DFT results

monoclinic Mg3TeSe2 in Cc was studied in r2SCAN+rVV10, where its volume equals 28 Å³/atom.
Within r2SCAN, the random-alloy phase of Ba0.108Ca0.892O in Fm-3m is found to have a volume of 15 Å³/atom.
Within r2SCAN, a random alloy of Ti5Si2.25Ga0.75 in P63/mcm is found to have a volume of 16 Å³/atom.
Within r2SCAN, Mo2As3 in C2/m is found to have a volume of 17 Å³/atom.
A random alloy of Be0.25Mn0.75Se in F-43m was studied in r2SCAN, where its volume equals 23 Å³/atom.
Within r2SCAN, Ti2Ir2BiAs in Pm is found to have a volume of 19 Å³/atom.
A random alloy of AgAl0.25Ga0.75Se2 in I-42d was studied in r2SCAN, where its volume equals 25 Å³/atom.
hexagonal TiS in P-6m2 was studied in r2SCAN, where its volume equals 15 Å³/atom. Experiment gives TiS (R-3m) a volume of 14.86 Å³/atom (diffraction).